First-principles data

Li2ZnGeSe4 in Pmn2_1
functional: LDA
calculated band-gap energy: 1.22 eV
observed: Li2ZnGeSe4 (monoclinic, Pc): band gap = 2.5 eV (approximate value)

manganese nickel vanadium oxide (MnNiV2O7) in C2, uniaxial [001] strain of -4.5%
functional: TASK
remark: not the ground state
largest atomic spin magnetic moment: 4.534 Bohr magnetons

Sn5GePb4 in Cm
functional: optPBE-vdW
remark: doubtful: it includes the strain energy of another functional's geometry
ΔH_f: 0.17 eV atom⁻¹

Li2SrPH in Cmcm
functional: r²SCAN
a: 4.119 Å
lattice parameter b: 10.95 Å
lattice constant c: 7.159 Å
crystal density: 2.744 g/cc
average distance from each atom to its closest neighbor: 2.218 Å

Ti5Pt3 in P-4m2
functional: MS-B86bl
electronic density of states near the Fermi level (within about 0.2 eV): 0.716 states/eV per atom

SrMnPb intermetallic in P4/nmm, at the lattice parameters of SrMnGe
functional: PBEsol+SOC
electronic density of states near the Fermi level (within about 0.2 eV): 0.903 states/eV per atom
largest atomic spin magnetic moment: 2.742 Bohr magnetons
largest magnitude of the atomic orbital moment μ_L: 0.031 Bohr magnetons

tantalum niobium vanadium carbide (Ta2Nb2VC5) in R3m, (0001) biaxial strain, ε = -0.75%
functional: PBEsol
remark: doubtful
ΔE vs. the undeformed cell: 2.295 meV atom⁻¹

Pd2Ga in C2/m
functional: r²SCAN
crystal density: 10.63 g/cc
average distance from each atom to its closest neighbor: 2.568 Å
a: 8.384 Å
lattice parameter b: 3.882 Å
lattice constant c: 5.486 Å
conventional-cell β: 98.81 degrees

ZrCdAl2 intermetallic in P4/mmm, at the lattice parameters of ZrGaAl2
functional: PBEsol
calculated band-gap energy: 0.00 eV

Ag2In5 intermetallic in C2/m
functional: RPA@r2SCAN
remark: doubtful: it includes the strain energy of another functional's geometry
ΔH_f: 0.03 eV atom⁻¹

Pt2Ti2MoWS12 in C2
functional: rev-vdW-DF2
⟨d⟩ from the Ti site to its 6 NNs: 2.450 Å

CdHgSSe in P3m1, (0001) biaxial strain, ε = -1.6%
functional: PBEsol+D3(BJ)
remark: without LO-TO splitting
maximum zone-center phonon frequency (no LO-TO splitting): 280 cm-1

MnGe4Se5 in I4
functional: PBEsol
remark: not the ground state
ΔH_f: -0.24 eV atom⁻¹

strontium palladium arsenide (SrPdAs) in P-6m2
functional: LAK
atomic volume: 24.8 Å^3/atom

Mg3S2Te in P-3m1, uniaxial [11-20] strain of -3%
functional: r²SCAN
ΔE vs. the undeformed cell: 7.032 meV atom⁻¹
uniaxial stress (tension positive): -3.770 GPa

Cd2Ge3O8 in C2/m
functional: r²SCAN
electron effective mass m*: 0.26 m_0

CoPt2Ni9 intermetallic in P-3m1, (0001) biaxial strain, ε = +0.5%
functional: PBEsol
atomic volume: 11.4 Å^3/atom

BiTeS in C2/m, (001) biaxial strain, ε = -2%
functional: PBEsol
a: 14.53 Å
lattice parameter b: 4.181 Å
lattice constant c: 5.651 Å
crystal density: 7.139 g/cc
average distance from each atom to its closest neighbor: 2.759 Å
shortest S–neighbor distance in the first coordination shell: 2.700 Å

barium yttrium iron phosphide (BaYFe4P4) in P4/mmm, P = 3 GPa
functional: MACE-MPA-0 (machine-learned potential)
second-order elastic constant C44: 62.16 GPa
isotropic Poisson ratio (VRH): 0.240
polycrystalline longitudinal sound velocity: 5.284 km s⁻¹
speed of sound (shear waves, polycrystal): 3.091 km s⁻¹
Debye temperature (elastic): 406.4 K

Pb3ZnSSe3 in Amm2, P = 0.5 GPa
functional: evGW0@r2SCAN
calculated direct band gap: 0.921 eV

SnPb5SeTe5 in Cm
functional: MS-B86bl
remark: doubtful
directionally averaged hole effective mass (harmonic mean): 0.107 m_0

cadmium tin selenide (CdSn4Se5) in I4/mmm
functional: LDA
remark: doubtful: it includes the strain energy of another functional's geometry
ΔH_f: -0.46 eV atom⁻¹

rutile HfO2
functional: WC
Hill shear modulus: 104.3 GPa
isotropic Young's modulus in the Voigt–Reuss–Hill (VRH) scheme: 272.2 GPa
second-order elastic constant C11: 284.3 GPa
second-order elastic constant C12: 210.4 GPa
second-order elastic constant C13: 161.3 GPa
observed: HfO2 (P21/c): shear modulus = 109.2 GPa (powder, sonic resonance at room temperature); HfO2 (monoclinic, P21/c): Young's modulus = 240 GPa (298 K)

copper indium aluminum oxide (Cu2InAlO4) in P2/m, (100) biaxial strain, ε = +1%
functional: GW (G0W0@PBEsol)
calculated direct band gap: 2.288 eV